Computed values

Ga2AlN3 [I-4m2], -0.8% uniaxial strain along [110] by LC-ωPBE -> computed Eg 9.34 eV; vs expt.: Ga2AlN3 (alloy, P63mc): band gap 4.09 eV (film, photoluminescence peak)
Ga2AsSb [R-3m] by PBEsol -> elastic tensor component C13 58.03 GPa, elastic tensor component C33 95.18 GPa, elastic tensor component C44 33.20 GPa, Poisson's ratio (Voigt–Reuss–Hill average) 0.348, polycrystalline longitudinal sound velocity 3.945 km/s, transverse sound velocity vt of the polycrystalline aggregate 1.906 km/s
CuAu-ordered GaAlAs2 [P-4m2], -1.5% biaxial strain in the (100) plane by PBEsol (remark: without LO-TO splitting) -> top zone-centre optical mode 374 cm-1
Ca3MgAg5La3 [Imm2] by r2SCAN -> E_f -0.26 eV/atom
Te4Sb3AsSe2 [Cm] by optPBE-vdW (remark: doubtful: the gap is so narrow that the bands may be inverted) -> conduction-band effective mass 0.20 m_e
MnIr7 [Fm-3m] by PBEsol (remark: not the ground state; without LO-TO splitting) -> top zone-centre optical mode 220 cm-1
austenite Mn2NiGa by r2SCAN -> DOS near EF (about ±0.2 eV) 0.901 states/eV per atom, average band velocity magnitude at EF 2.384 10⁵ m/s, spin polarisation in the vicinity of the Fermi level -67.61 %, maximum spin magnetic moment on a single atom 4.081 Bohr magnetons
MgCd2ZnS4 [R3m] by MACE-MPA-0 (machine-learned potential) -> E_f -0.86 eV/atom
LaGaSi2 [P-3m1] by SCAN (remark: doubtful: it includes the strain energy of another functional's geometry) -> E_f -0.47 eV/atom
In2CoNiSb2 [R3m] by r2SCAN -> lowest zone-centre optic mode frequency (negative when imaginary) 77.07 cm-1
MgHfN2 [R-3m], -1% uniaxial strain along [0001] by PET-OMAD-S (machine-learned potential) -> volume 11.0 Å^3/atom
LaBi2O4I [P4/mmm] by HSE06 -> computed Eg 1.98 eV
Cs2AgTlCl2F4 [I4/mmm] by PBEsol -> conduction-band effective mass 0.57 m_e
Ag2CaGeCl6 [R3] by PBEsol -> E_f -1.15 eV/atom
KZrF5 [Immm], -0.5% biaxial strain in the (001) plane by DD-r2SCANH -> computed Eg 12.81 eV
Na3TeF [Pm-3m] by HSE06+BSE -> n(589 nm) with excitonic effects 2.393
Cd4PbS5 [R3m] by PET-OMat-S (machine-learned potential) (remark: without LO-TO splitting) -> top zone-centre optical mode 285 cm-1
K2AlF6 [P-3m1] by SevenNet-l3i5 (machine-learned potential) -> incompressibility 27 GPa
CsRbCdCa2O4 [Cm] by DD-RSH-CAM -> computed minimum direct band gap 4.301 eV
NaAlH4 [Cmcm] by GAM -> volume 14.2 Å^3/atom; vs expt.: NaAlH4 (I41/a): volume 11.92 Å³/atom (diffraction)
Ba2SrCu6Al3 [C2/m] by rMS-RPBEl (remark: doubtful: the k-mesh, or the interpolation on it, may be too coarse) -> DOS near EF (about ±0.4 eV) 0.578 states/eV per atom
La5Ag [P4/mmm] by HSE06 -> E_f -0.07 eV/atom
W6B3C [Amm2] by r2SCAN -> E_f -0.05 eV/atom
Cd2MgZn3Te6 [P1] by PBEsol -> mh* (harmonic average over directions) 0.202 m_e, isotropic shear modulus μ (Hill approximation) 17.54 GPa, isotropic Young's modulus in the Voigt–Reuss–Hill (VRH) scheme 46.49 GPa, maximum zone-centre phonon frequency ω_max of the modelled cell 254.6 cm-1, mixing energy relative to CdZn2Te3 and CdMg2Te3 in the Imm2 structure 5.754 meV per atom, Poisson's ratio (Voigt–Reuss–Hill average) 0.325
MgPt2In [Pmm2] by BLYP -> computed Eg 0.00 eV
MgZrCo4 [F-43m] by MS0 -> E_f -0.35 eV/atom
MgCd2Be2Te5 [I-4m2], +1.12% shear strain between [001] and [110] by PBEsol -> static dielectric constant 10.1
LaYTl2S4 [P2/m], +2.4% biaxial strain in the (001) plane by HSE06 -> computed Eg 2.34 eV
Ni4Au [R-3m] by HSEsol (remark: doubtful: the cell isn't fully relaxed) -> total magnetic moment per atom 0.71 μ_B/atom
HfFeIrTl [F-43m] by HSE06 -> volume 16.4 Å^3/atom
PtSnSb [Pmn21] by PBEsol -> E_f -0.47 eV/atom
LuMoO4Br [P-1], +0.8% uniaxial strain along [001] by r2SCAN -> total energy per atom referenced to zero strain 0.347 meV per atom, σ (uniaxial, tension positive) 0.815 GPa